DFT results

In experiments on ZnTe (F-43m), the volume is 28.22 Å³/atom (diffraction). Within LDA, sphalerite zinc telluride is found to have a volume of 27 Å³/atom.
In experiments on FeSe (P4/nmm), the volume is 19.68 Å³/atom (293 K, diffraction). Within r²SCAN+rVV10, beta-FeSe [P4/nmm] (remark: not the ground state; doubtful) is found to have a volume of 18 Å³/atom.
LaRh2As2 [P4/nmm] was studied in PET-OMAD-S (machine-learned potential), where its volume equals 18 Å³/atom.
Within PBEsol, FHg₂P [R3m] is found to have a volume of 23 Å³/atom.
When MgZn2 (P63/mmc) is measured, the volume is 16.23 Å³/atom (diffraction). Within PBEsol, η-MgZn₂ is found to have a volume of 16 Å³/atom.
chalcopyrite GaInP₂ was studied in GFN1-xTB (tight binding), where its volume equals 24 Å³/atom.
Within PBEsol, GeN₈Si₅ [Pm] (+1% biaxial strain parallel to (001)) is found to have a volume of 11 Å³/atom.
cubic IrO₃Sr was studied in vdW-DF-C09, where its volume equals 12 Å³/atom.
Experiment gives BN (F-43m) a volume of 5.91 Å³/atom (diffraction). Within r2SCAN, w-boron nitride is found to have a volume of 6 Å³/atom.
Within PBEsol, CuNiSn [I4/mmm] is found to have a volume of 14 Å³/atom.
Within PBE, YNbN2S [P-6m2] (+1% uniaxial strain along [0001]) is found to have a volume of 15 Å³/atom.
Within PBEsol, Ta5TiC6 [C2/m] (+1.2% biaxial strain in the (001) plane) is found to have a volume of 11 Å³/atom.
GaInO₇Zn₄ [P6₃/mmc] (-1.2% biaxial strain parallel to (0001)) was studied in MACE-MPA-0 (machine-learned potential), where its volume equals 12 Å³/atom.
Experiment gives Ge (Fd-3m) a volume of 22.63 Å³/atom (298 K, diffraction). Within GFN1-xTB (tight binding), 4H-Ge [P63/mmc] is found to have a volume of 24 Å³/atom.
Within LDA, AlAsIn₂P₂ [Cm] (uniaxial strain ∥ [010]: -2%) is found to have a volume of 24 Å³/atom.
As₂Ba₂O₂Zn₃ [I4/mmm] (-3% biaxial strain parallel to (100)) was studied in PBEsol, where its volume equals 18 Å³/atom.